When VNiSb (F-43m) (at 2.5 GPa) is calculated with DFT-HSE06 (remark: doubtful: the result may have an error that comes from the set-up or the analysis; without LO-TO splitting), the highest optical phonon frequency at Γ is 213 cm-1. We ran DFT-r2SCAN on tetragonal Zn4MgSTe4 (I-4, #82) and found that its volume per atom is 27.4 Å³ per atom. When monoclinic AgLiBa2P2 (C2/m, #12) is calculated with MACE-MPA-0 (machine-learned potential), the transverse acoustic velocity vT in polycrystalline form is 2.413 km s⁻¹ and the Debye temperature ΘD from the average sound velocity is 269.5 K. When monoclinic Ca4ClF7 (Pm, #6) is calculated with r²SCAN+D3(BJ), the orientationally averaged electronic relative permittivity εr,∞ is 2.295 and the directionally averaged long-wavelength refractive index is 1.515. We ran r²SCAN+D3(BJ) on trigonal V2HfS4Se2 (P-3m1, #164) (with the lattice vectors of HfZr2S4Se2) and found that its mean nearest-neighbour (NN) spacing is 2.504 Å and its average distance from the V site to its 6 nearest neighbors is 2.511 Å. We ran HISS on hexagonal CuNdSi (P6_3/mmc, #194) and found that its DOS within ~0.2 eV of EF is 0.155 states/eV per atom, its spin polarisation in the vicinity of the Fermi level is 60.64 % and its highest spin magnetic moment among all atomic sites is 3.025 μ_B. When tetragonal Li3SbSe4 (I-42m, #121) is calculated with DFT-r2SCAN, the calculated electronic band gap is 1.86 eV. When orthorhombic Al4CS2O2 (Cmc2_1, #36) is calculated with DFT-HSE06, the largest normal-mode wavenumber at the simulation cell's Brillouin-zone center is 851.6 cm-1. In the lab, Rb2TeBr6 (Fm-3m) shows a band gap of 2.19 eV (experimental optical value tabulated in a review). We ran DFT-HSE06 on tetragonal Rb2TeBr6 (rubidium hexabromotellurate(IV)) (I4/m, #87) and found that its calculated electronic band gap is 2.68 eV. When monoclinic ZrSnNa2S4 (P2/m, #10) is calculated with rSCAN (remark: doubtful: it includes the strain energy of another functional's geometry), the heat of formation is -1.38 eV atom⁻¹. When CsPdBr3 (C2/m) (+4.5% biaxial strain in the (100) plane, other dimensions held) is calculated with DFT-r2SCAN (remark: without LO-TO splitting), the highest optical phonon frequency at Γ is 255 cm-1. When monoclinic Sc2HgSe2Te2 (C2, #5) (biaxial ε∥ = +3%, (001) plane) is calculated with DFT-PBEsol, the E_strain is 6.790 meV per atom and the avg. in-plane stress (+ = tension) is 1.155 GPa. We ran PET-OMAD-S (machine-learned potential) on monoclinic CdZnSrGeSi (C2, #5) and found that its largest normal-mode wavenumber at the simulation cell's Brillouin-zone center is 338.1 cm-1. When cubic Os2TiGe (Fm-3m, #225) is calculated with DFT-PBEsol, the lowest optical-branch frequency at the BZ center (negative for an imaginary mode) is 184.8 cm-1. We ran DFT-PBEsol on cubic CoTaSi (F-43m, #216) and found that its compression modulus is 219 GPa. When cubic GaMo6Si (Pm-3, #200) is calculated with DFT-HSE06, the DOS within ~0.2 eV of EF is 0.364 states/eV per atom.